DFT results

r2SCAN+U predicts that Zn9Mn3(PO4)8 (space group #2) has a density of 3.85 g/cm³ and an energy above competing phases of 1 meV/atom. r2SCAN+rVV10 gives strontium tellurate (space group #14) a density of 5.14 g/cm³ and a cohesive energy of 4.66 eV/atom. r²SCAN predicts that the (40-1) surface of Mg3Ir2P2 (space group C2/m) has a work function of 3.53 eV. a learned potential, on slabs that it relaxed and DFT didn't predicts that stannite Cu2HgSnTe4 has a mean surface energy of the equilibrium shape, from slabs that a learned potential relaxed and DFT didn't of 0.46 J/m², a share of the equilibrium shape on its main form of face, from slabs that a learned potential relaxed and DFT didn't of 24 %, a flatness of the equilibrium shape, from slabs that a learned potential relaxed and DFT didn't of 1.21, an elongation of the equilibrium shape, from slabs that a learned potential relaxed and DFT didn't of 1 and a sphericity of the equilibrium shape, from slabs that a learned potential relaxed and DFT didn't of 0.96. r²SCAN predicts that hexagonal LiZnSb (space group P63mc) has a formation energy of -0.45 eV/atom. r2SCANh gives Ba3Ti2O7 (space group I4/mmm) (remark: without LO-TO splitting) a highest zone-center phonon frequency of 620 cm-1. HSE predicts that Mg4TeSe3 (space group Pmn21) has a calculated least direct gap of 3.49 eV. the Bethe-Salpeter equation for an X-ray absorption spectrum (on r2SCAN's bands) gives KPbPS4 (space group #62) a cross-section at the first peak of the P K edge by the Bethe-Salpeter equation of 0.88 Mb. r2SCAN+rVV10 gives the (112) Ga2PbTe surface (space group #122) a surface energy of 0.55 J/m2. AMSET without the carriers' screening of phonons (r2SCAN's bands fitted to HSE06's, with spin-orbit coupling) gives KAuSe2 (space group #127) a share of polar phonons in the pure crystal's scattering of holes at 600 K of 96 %, a ratio of the best axis's peak power factor with holes at 600 K by AMSET to the worst axis's at that doping of 1.5, a peak power factor with holes at 600 K by AMSET along the best axis of 10.8 μW/(cm K²), a conductivity with 10¹⁹ holes per cm³ at 600 K by AMSET of 7 S/cm and a mobility with 10¹⁹ holes per cm³ at 600 K by AMSET of 4 cm²/(V s). r2SCAN, harmonic gives YScSe3 (space group #62) a lowest optical phonon at Γ (negative if imaginary) by r2SCAN of 14 cm⁻¹, a highest phonon at Γ without the LO shift by r2SCAN of 279 cm⁻¹, a lowest phonon among the waves that double the cell (negative if imaginary) by r2SCAN of 30 cm⁻¹, a most imaginary phonon (negative, or 0 if there is none) by r2SCAN of 0 cm⁻¹, a top of the phonon spectrum by r2SCAN of 301 cm⁻¹ and a mean phonon frequency by r2SCAN of 148 cm⁻¹. HSE predicts that cristobalite-type boron arsenate has a calculated band gap of 6.85 eV. r²SCAN predicts that δ-niobium mononitride has a bulk modulus of 326 GPa. Measurements on it find a bulk modulus of 348 GPa. r2SCAN, for the best-conducting or the mean polarisation gives O3-NaTiO2 (space group R-3m) an energy of the lowest plasmon for the best-conducting or the mean polarisation of 2.00 eV. r2SCAN+rVV10 predicts that Lu3Se2S2 (space group #12) has a volume of 23.6 Å³/atom. r2SCAN+rVV10 predicts that Tl3RhF6 (space group #225) has a net magnetic moment of 0.00 μB/atom. r2SCAN+U predicts that YMoO3 (space group Pnma) has a density of 6.25 g/cm³ and an energy above competing phases of -22 meV/atom. r2SCAN+rVV10 predicts that Ta4BTe8 (space group Pbam) has a ratio of the second-greatest to the greatest of the three principal plasma energies of 0.32, a share of sunlight that a flat surface absorbs of 58 %, a transmittance of daylight through a film 200 nm thick of 0.00 %, a plasmonic quality −ε1/ε2 at 555 nm of 0.00, a reflectance at 555 nm of 39 % and a contrast of the reflectance between polarisations at 555 nm of 8 points. r2SCAN+DMFT at 600 K with no U on the anions predicts that Ti4TaN4 (space group I4/m) has a weight of the conductivity under 0.5 eV by DMFT, as a share of the bands' of 98 %, a daylight transmittance of a 10 nm film by DMFT of 24 %, a solar absorptance of a metal's flat surface by DMFT of 38 %, an absorption coefficient at 633 nm by DMFT of 81.5 per μm, a reflectance at 633 nm by DMFT of 65 % and a paramagnet's gap in DMFT's optics of 0.0 eV. r²SCAN gives the (111) Ca8Ni surface (space group #225) (spin-paired calculation) a surface energy of 0.45 J/m2. r2SCAN+rVV10 gives Sn3WO6 (space group #15) an electrons' distance to the next band at their edge of 0.23 eV, a holes' least distance to the next band, among the states near their edge of 0.00 eV, a hole mass in the lightest direction of 3.30 mₑ, a hole mass in the heaviest direction of 14.23 mₑ, a distance from the holes' edge to the other spin's of 0.00 eV and a holes' distance to the next band at their edge of 0.30 eV. r2SCAN+rVV10 predicts that inverse perovskite Sr3GeO (space group #62) has a formation energy of -1.64 eV/atom. r²SCAN predicts that the (20-1) Al4SiO8 surface (space group #12) has a surface energy of 1.19 J/m2. r²SCAN gives the (111) KAu3Cd2 surface (space group #63) a work function of 3.40 eV.